With HLE16, we obtain for the (010) surface of Ga2AlPAs2 (Imm2) (17.8 Å film) an ionization potential of 6.50 eV. Calculations on a neutral vanadium vacancy defect in tetragonal Co2 Mg1 V1 (P4/mmm, #123) (32-atom simulation cell, with respect to the elemental phases) with r²SCAN+rVV10 (remark: doubtful: it includes the strain energy of another functional's geometry) yield a formation energy of 4.00 eV. With DFT (r2SCAN), we obtain for a Pb atom occupying a Ga lattice site (next to 2 As and 2 Sb) in tetragonal As1 Ga4 Sb3 (P-4m2, #115) (substituted fraction x = 1/16) (remark: doubtful) a substitution energy of 1.23 eV. With DFT (LDA), we obtain for tetragonal Ga1 Hg5 Mg2 Te8 (I-42m, #121) (large pair separation) (remark: doubtful) a net spin moment of the cell of 0.194 μB and a largest spin moment on one atom of 0.039 μB. Calculations on a neutral Pt vacancy in Ca2PtAuN (P4/mmm) (30-atom cell, from the pure elements) with hybrid DFT (HSE06) (remark: doubtful: it includes the strain energy of another functional's geometry) yield a formation energy of 2.07 eV. With hybrid DFT (HSE06), we obtain for a (0 0 1)-oriented wolframite-type MgMoO4 surface (4.9 Å thin film) a calculated band gap of 5.41 eV. Experiment gives bulk MgMoO4 (C2/m) a band gap of 4.97 eV (single crystal, optical absorption edge). Calculations on monoclinic Cd1 Ga3 V1 Zn2 (C2/m, #12) with HSEsol yield a density of states within about 0.4 eV of the Fermi level of 0.246 states/eV per atom, a shear modulus (Hill average) of 59.13 GPa, a Young's modulus (Hill average) of 149.0 GPa, a Poisson's ratio (Hill average) of 0.260, a longitudinal speed of sound in a polycrystal of 4.989 km/s and a transverse speed of sound in a polycrystal of 2.841 km/s. Calculations on a neutral native Mg interstitial in monoclinic Al4 Mg1 O7 (C2/c, #15) (48-atom simulation cell, with respect to the elemental phases) with DFT (r2SCAN) yield a formation energy of 3.46 eV. With hybrid DFT (HSE06), we obtain for Mo substituting for Nb (3-fold site) in NbN (P-62m) (1 in 18) a density of states within about 0.4 eV of the Fermi level of 0.150 states/eV per atom. Calculations on a (0 1 0)-oriented monoclinic Al5 As4 N1 surface (Cm, #8) (5.8 Å thin film) with hybrid DFT (HSE06) yield a calculated band gap of 1.14 eV. Calculations on monoclinic Co3 Fe2 Ni2 (C2/m, #12) with hybrid DFT (HSE06) (remark: doubtful: it includes the strain energy of another functional's geometry) yield a formation energy of -0.14 eV per atom. With DFT (PBEsol), we obtain for a slab model of the (100) surface of Ir1 O3 Sr2 (approximately 7 Å thick, indexed in the ordered unit cell, with Co on the outermost Ir sites) (remark: doubtful) a density of states within about 0.2 eV of the Fermi level of 0.506 states/eV per atom and a spin polarisation near the Fermi level of -60.53 %.